Computed values

## Fe-Pt-Ni compound Fe2PtNi (Pmmm), (110) face, 4.2 Å thick
GGA-PBEsol results
surface formation energy: 2.19 J/m2

## ordered TiGe0.5Si1.5 (C2), neutral Si antisite on the Ti site (next to 3 Ge and 7 Si), 36-atom simulation cell
GGA-PBE results
density of states within about 0.4 eV of the Fermi energy: 0.412 states/eV per atom

## wurtzite CdS (P63mc), neutral Cd vacancy, 36-atom cell, S-rich
PET-OMat-S (machine-learned potential) results
defect formation enthalpy ΔHf: 2.42 eV

## Al5P4As (R3m)
r²SCAN results
hole effective mass mh* harmonically averaged over directions: 0.386 m0

## PtBiSb (R3), In substituting for Sb (site 2 of 2), 1 in 8
rev-vdW-DF2 results
density of states within about 0.4 eV of the Fermi energy: 0.343 states/eV per atom

## L12 Fe3Pt (Pm-3m)
GGA-PBE results
ΔHf: -0.07 eV atom⁻¹

## SrCaPt6O8 (Pm-3)
GGA-PBE results
density of states within about 0.4 eV of the Fermi energy: 0.216 states/eV per atom
E_mix (ref. CaPt3O4 and SrPt3O4, both Pm-3n): -5.863 meV/atom

## Ga7P4As2Sb (P1), neutral Cu in an interstitial position, supercell size: 28 atoms, reference: pure elements
revPBE+D3(BJ) results
remark: doubtful: it includes the strain energy of another functional's geometry
defect formation enthalpy ΔHf: 2.18 eV

## MoSTe (P3m1), Bi substituting for S (site 2 of 4), 25% Bi
MS2 results
density of states within about 0.4 eV of the Fermi energy: 0.283 states/eV per atom

## Zn5SeTe4 (R3m)
SevenNet-0 (machine-learned potential) results
remark: without LO-TO splitting
highest optical phonon frequency at Γ: 194 1/cm

## iron indium antimonide Fe2InSb (P-6m2), Sb-site P (6-fold site), 16.7% P doping
GGA-PBEsol results
density of states within about 0.4 eV of the Fermi energy: 0.816 states/eV per atom
spin polarisation near the Fermi level: -30.31 %
total magnetization of the cell: 23.37 μB
highest spin moment of any atom: 2.311 μB

## Al2PBr, 2D form
GGA-PBEsol results
electron affinity: 4.35 eV

## rock-salt zirconium monocarbide (Fm-3m)
r²SCAN results
V/N: 13.1 A^3/atom
lab value: volume 12.98 Å³/atom (298 K, diffraction)

## argutite (germanium oxide), (110) face, 9.5 Å thick
LDA results
computed band gap: 1.14 eV
lab value: bulk GeO2 (rutile, P42/mnm): band gap 4.6 eV

## ordered W0.5Mo0.5N (P3m1), (11-20) face, 5.6 Å thick
LDA results
surface formation energy: 2.82 J/m2

## ordered In0.2Ga0.4Al0.4As (R3m), (11-20) face, 4.1 Å thick
GGA-PBEsol results
mean nearest-neighbour distance: 2.421 Å
distance between the top and bottom atomic planes of the slab: 2.886 Å
min. internuclear distance: 2.396 Å

## Mn-Ir compound Mn3Ir (P63/mmc), (10-10) face, 8.8 Å thick
GGA-PBEsol results
remark: doubtful
work function Φ: 4.95 eV

## rock-salt tin(II) selenide (Fm-3m)
GGA-PBE results
lattice parameter along the a axis: 6.057 Å
ρ: 5.907 g/cm³
mean nearest-neighbour distance: 3.029 Å
min. internuclear distance: 3.029 Å
lab value: a = 6.02 Å (cF8); SnSe (Pnma): density 6.18 g/cm³ (theoretical (fully dense) density)

## HfZrBr6Cl2 (P1)
PBE+D3(BJ) results
mean Br NN distance: 2.557 Å

## ordered TiTe1.5S0.5, 2D form
HSE results
remark: doubtful
E_vac − E_VBM: 5.00 eV

## hafnium titanium sulfide Hf2TiS6 (C2/m), 2D form, 2 layers thick
HSE03 results
electron affinity: 5.42 eV

## ordered Sn0.5Ge0.5 (P21/m), (010) face, 8.8 Å film with H-terminated surfaces
r²SCAN results
E_vac − E_VBM: 4.66 eV

## Zr-Zn compound Zr2Zn (I4/mmm), (100) face, 4.9 Å thick
r²SCAN results
work function Φ: 3.44 eV

## Pd2Se3S (P21), Te substituting for S, 1 in 4
SCAN results
remark: doubtful: it includes the strain energy of another functional's geometry
substitution energy: 0.21 eV